| Formula | Symmetry | System | Functional | Result | observed |
|---|---|---|---|---|---|
| orthorhombic InBr | Cmcm, orthorhombic | - | GGA-PBEsol | density ρ 5.342 g/cm³; ⟨dNN⟩ 2.988 angstrom; length of lattice vector a 4.470 angstrom; b lattice parameter 12.03 angstrom; c lattice constant 4.502 angstrom; average nearest-neighbor distance at the 5-coordinate Br site 3.172 angstrom | density 4.98 g/cm³, a = 4.46, b = 12.39, c = 4.73 Å (diffraction, on the paper's own axes) |
| zinc blende AlAs | - | - | GGA-PBEsol | density ρ 3.695 g/cm³; ⟨dNN⟩ 2.459 angstrom; length of lattice vector a 5.680 angstrom; average nearest-neighbor distance at the 4-coordinate As site 2.459 angstrom | density 3.7 g/cm³, a = 5.661 Å (zincblende, 298 K) |
| B2 IrAl | Pm-3m | -0.5% biaxial strain in the (001) plane | GGA-PBEsol | density ρ 13.69 g/cm³; ⟨dNN⟩ 2.585 angstrom; shortest Ir–neighbor distance in the first coordination shell 2.585 angstrom; largest Ir–ligand distance in the first coordination shell 2.585 angstrom; out-of-plane strain ε⊥ for the (001) orientation 0.558 % | unstrained IrAl (Pm-3m): density 13.709 g/cm³ (X-ray) |
| trigonal CaMg₂As₂ | P3̄m1, trigonal | - | GGA-PBEsol | density ρ 3.452 g/cm³; ⟨dNN⟩ 2.722 angstrom; length of lattice vector a 4.338 angstrom; c lattice constant 7.041 angstrom; average bond length from As to its 7 closest atoms 2.828 angstrom | density 3.4 g/cm³ (Al2CaSi2 type, X-ray density), a = 4.34, c = 7.13 Å (diffraction) |
| LaTe | P63/mmc | - | GGA-PBEsol | density ρ 6.641 g/cm³; ⟨dNN⟩ 3.227 angstrom; length of lattice vector a 4.388 angstrom; c lattice constant 7.994 angstrom; average nearest-neighbor distance at the 6-coordinate Te site 3.227 angstrom | LaTe (cubic, Fm-3m): density 6.68 g/cm³ (theoretical density) |
| tetragonal Ta₃Al₅ | P4/mmm, tetragonal | - | GGA-PBEsol | density ρ 8.775 g/cm³; ⟨dNN⟩ 2.786 angstrom; length of lattice vector a 3.939 angstrom; c lattice constant 8.264 angstrom; average nearest-neighbor distance at the 12-coordinate Ta site 2.831 angstrom | - |
| cubic Li₄Zn₃CdAs₄ | P4̄3m, cubic | - | GGA-PBEsol | density ρ 4.954 g/cm³; ⟨dNN⟩ 2.559 angstrom; length of lattice vector a 5.974 angstrom; average bond length from Zn to its 4 closest atoms 2.560 angstrom; average bond length from Cd to its 4 closest atoms 2.672 angstrom | - |
| NaInF2 | R-3m | - | r²SCAN | density ρ 4.918 g/cm³; ⟨dNN⟩ 2.186 angstrom; length of lattice vector a 3.146 angstrom; c lattice constant 20.77 angstrom; average nearest-neighbor distance at the 2-coordinate In site 2.173 angstrom | - |
| cubic Na₄IF₃ | Pm3̄m, cubic | - | GGA-PBEsol | density ρ 2.892 g/cm³; ⟨dNN⟩ 2.705 angstrom; length of lattice vector a 5.410 angstrom; average bond length from I to its 6 closest atoms 2.705 angstrom; average bond length from F to its 6 closest atoms 2.705 angstrom | - |
| cubic Sr | Im3̄m, cubic | - | GGA-PBEsol | density ρ 2.853 g/cm³; ⟨dNN⟩ 4.047 angstrom; length of lattice vector a 4.673 angstrom; average nearest-neighbor distance at the 8-coordinate Sr site 4.047 angstrom | density 2.52 g/cm³ (γ, bcc, high-temperature phase, actual measurement temperature unclear), a = 4.85 Å (γ (bcc), high-temperature phase) |
| TiMoN | I41md | - | GGA-PBEsol | density ρ 7.386 g/cm³; ⟨dNN⟩ 2.035 angstrom; length of lattice vector a 4.185 angstrom; c lattice constant 8.104 angstrom; average nearest-neighbor distance at the 6-coordinate N site 2.075 angstrom | - |
| rhombohedral TlYTe₂ | R3̄m, rhombohedral | - | GGA-PBEsol | density ρ 6.933 g/cm³; ⟨dNN⟩ 3.141 angstrom; length of lattice vector a 4.356 angstrom; c lattice constant 23.99 angstrom; average nearest-neighbor distance at the 6-coordinate Tl site 3.374 angstrom | density 6.49 g/cm³ (α-NaFeO2 type, X-ray density), a = 4.47, c = 24.32 Å (α-NaFeO2 type) |